K2OsO4 (P-62m, No. 189) by r2SCAN meta-GGA -> calculated minimum direct band gap 1.23 eV
Cs2CoO3 (C2/m, No. 12) by PET-OMat, harmonic (on a structure that the potential relaxed and DFT didn't) -> lowest Γ-point optical phonon frequency from a machine-learned potential (negative if imaginary) 19 cm⁻¹, ω_max(Γ) (MLIP, no LO-TO splitting) 656 cm⁻¹, minimum phonon frequency over cell-doubling q-points with a machine-learned interatomic potential (negative values denote imaginary frequencies) 12 cm⁻¹, frequency of the most unstable phonon mode with a machine-learned interatomic potential (negative, or 0 if all modes are stable) 0 cm⁻¹, MLIP maximum phonon frequency 684 cm⁻¹, average phonon frequency from a machine-learning interatomic potential 214 cm⁻¹
Ca2HgO3 (Amm2, No. 38) by r2SCAN meta-GGA -> V/N 15.2 Å³ per atom
RbMn2CrO6 (C2/m, No. 12) by r2SCAN meta-GGA -> calculated band gap 0.00 eV
Li2ZnSiSe4 (P2_1/c, No. 14) by HSEsol -> V/N 23.0 Å³ per atom
KMn4O8 (C2/m) by r2SCAN+U+rVV10 -> theoretical density 3.47 g/cm3, E_compound − E_competing phases 60 meV per atom
YNi3Ga2 (P6/mmm, No. 191) by r2SCAN meta-GGA -> theoretical density 7.63 g/cm3, E_compound − E_competing phases 14 meV per atom, cohesion energy 4.51 eV atom⁻¹, density of states at the Fermi energy 0.47 per eV per atom
KAlSiS4 (I-4) by HSE06 hybrid DFT -> calculated band gap 5.02 eV
TaOsB (Pnma, No. 62) by DFT (PBE) -> V/N 12.6 Å³ per atom
Cs2ZnMnF6 (P4/mmm, No. 123) by r2SCAN+U -> theoretical density 5.32 g/cm3, E_compound − E_competing phases 23 meV per atom
H2SeO3 (P2_12_12_1, No. 19) by r2SCAN+D4 -> E_form -0.91 eV atom⁻¹; vs lab value: formation enthalpy = -524.46 kJ/mol (298 K)
Zr2CoOs (Fm-3m, No. 225) by r2SCAN meta-GGA -> V/N 17.2 Å³ per atom
kieserite-type CoSO4·H2O by r2SCAN+U -> V/N 9.8 Å³ per atom; vs lab value: volume = 9.86 Å³/atom (diffraction)
Au3NbTe4 (P-43m, No. 215) by an optimally tuned hybrid with spin-orbit coupling -> calculated band gap 1.53 eV
Pb2La2O7 (Fd-3m, No. 227) by r2SCAN meta-GGA -> magnetization M 0.00 μ_B/atom
Rb2Mn3Te4 (P42/mcm) by r2SCAN+rVV10 -> V/N 32.6 Å³ per atom
Pt2CdBi (P-6m2) by r2SCAN meta-GGA -> calculated band gap 0.00 eV
Sr2VI6 (R-3) by DFT (PBE) -> calculated minimum direct band gap 1.47 eV
RuZn2H6 (Fm-3m, No. 225) by r2SCAN meta-GGA -> theoretical density 5.87 g/cm3, E_compound − E_competing phases 110 meV per atom, cohesion energy 2.54 eV atom⁻¹
K2MnIrO6 (R3, No. 146) by HSE06 hybrid DFT -> HSE06 band gap 1.54 eV
CaNb2N2 (P-3m1, No. 164) by r2SCAN meta-GGA -> theoretical density 6.13 g/cm3, E_compound − E_competing phases 164 meV per atom, cohesion energy 5.92 eV atom⁻¹, density of states at the Fermi energy 0.61 per eV per atom
Mg3Ni2Al (Fd-3m, No. 227) by r2SCAN meta-GGA -> magnetization M 0.00 μ_B/atom
TlMoCl3 (P2_1/m, No. 11) by r2SCAN+U+rVV10 -> magnetization M 0.00 μ_B/atom
Y2Ir3Ga3 (Im-3m, No. 229), treated as non-magnetic by r2SCAN meta-GGA -> V/N 19.3 Å³ per atom
LiScZrO4 (Pnma, No. 62) by r2SCAN meta-GGA -> magnetization M 0.00 μ_B/atom
PtIrO4 (I41md) by r2SCAN meta-GGA -> theoretical density 11.60 g/cm3, cohesion energy 4.79 eV atom⁻¹, density of states at the Fermi energy 0.339 per eV per atom
AgMnTiI6 (P312, No. 149) by r2SCAN+U+rVV10 (remark: the magnetic order is undecided) -> max. atomic moment 4.62 μB, magnetic polarization J 0.23 T, ferromagnetic stabilization energy relative to the lowest competing magnetic order 0.0 meV per magnetic atom
KScSe2 (R-3m) by an optimally tuned hybrid with spin-orbit coupling -> calculated band gap 2.75 eV
ordered Na0.5Li0.5BF4 (C2/m, No. 12) by DFT (PBE) -> theoretical density 2.28 g/cm3, E_compound − E_competing phases 8 meV per atom, cohesion energy 4.99 eV atom⁻¹
CaSiP (Cmcm, No. 63) by r2SCAN meta-GGA -> E_form -0.74 eV atom⁻¹
Ca2AuBi (P2_1/m, No. 11) by DFT (PBE) -> magnetization M 0.00 μ_B/atom
HfVSi (I4/mmm, No. 139) by DFT (PBE) -> V/N 16.1 Å³ per atom